CsNaCd2Sb2 [P-3m1] was studied in GGA-PBEsol, where its atomic volume equals 31.5 Å³ per atom.
Sn$_2$Pb$_2$SeTe$_2$S [No. 6] was studied in GGA-PBEsol, where its atomic volume equals 29.3 Å³ per atom.
Pt$_4$WMoSi$_6$ [No. 6] was studied in MACE-MPA-0 (machine-learned potential), where its atomic volume equals 14.8 Å³ per atom.
Ta$_4$Nb$_2$Zr$_2$Si$_3$Ge [No. 107] was studied in GGA-PBEsol, where its atomic volume equals 17.2 Å³ per atom.
Fe$_3$N$_2$ [No. 62] was studied in PET-OMat-S (machine-learned potential), where its atomic volume equals 8.7 Å³ per atom.
Within GGA-PBEsol, In$_2$ZnSe$_3$S [No. 8] is found to have an atomic volume of 25.8 Å³ per atom.
CdMg3Te4 [Pmm2] was studied in HSE, where its atomic volume equals 34.1 Å³ per atom.
Within HSE, Hf2NbGe2 [P4/mbm] is found to have an atomic volume of 18.0 Å³ per atom.
GaPd$_6$CaSr [No. 8] was studied in HSE, where its atomic volume equals 18.8 Å³ per atom.
Ni$_4$Hf$_8$As$_3$P [No. 8] was studied in HSE, where its atomic volume equals 16.8 Å³ per atom.
Pb$_3$PdNi$_2$Lu$_3$ [No. 189] was studied in GGA-PBEsol, where its atomic volume equals 20.2 Å³ per atom.
HgCdBe$_6$S$_8$ [No. 216] was studied in SCAN0, where its atomic volume equals 16.7 Å³ per atom.
Sr4CaCdN2Bi2 [P4/mmm] was studied in SevenNet-l3i5 (machine-learned potential), where its atomic volume equals 27.1 Å³ per atom.
In$_3$RhIr$_2$TiZr$_2$ [No. 38] was studied in HSE, where its atomic volume equals 18.0 Å³ per atom.
Within GGA-PBEsol, MgZnSe2 [P-6m2] is found to have an atomic volume of 23.2 Å³ per atom.
ZrSr$_6$O$_8$ [No. 225] was studied in GGA-PBEsol, where its atomic volume equals 17.1 Å³ per atom.
Within GGA-PBEsol, orthorhombic zinc germanium dinitride is found to have an atomic volume of 11.4 Å³ per atom. Measurements on it find a volume of 11.40 Å³/atom (diffraction).
In$_4$ZnMg$_3$As$_4$Se$_4$ [No. 160] was studied in PET-OMat-S (machine-learned potential), where its atomic volume equals 28.1 Å³ per atom.
Al$_2$ZnMgIr$_4$ [No. 139] was studied in GGA-PBEsol, where its atomic volume equals 13.6 Å³ per atom.
Within GGA-PBEsol, In$_4$Au$_4$AgPd$_3$ [No. 156] is found to have an atomic volume of 17.5 Å³ per atom.
AgCu$_3$Si$_2$S$_2$Se$_4$ [No. 1] was studied in PET-OMAD-S (machine-learned potential), where its atomic volume equals 19.9 Å³ per atom.
AlGa$_2$Fe$_6$ [No. 12] was studied in r²SCAN, where its atomic volume equals 12.5 Å³ per atom.
LaPdZn [Pnma] was studied in HSEsol, where its atomic volume equals 21.1 Å³ per atom.
ZnWO$_4$ (zinc tungsten oxide) [No. 14] was studied in PET-OMat-S (machine-learned potential), where its atomic volume equals 11.7 Å³ per atom. In experiments on ZnWO4 (P2/c), the volume is 11.07 Å³/atom (293 K, diffraction).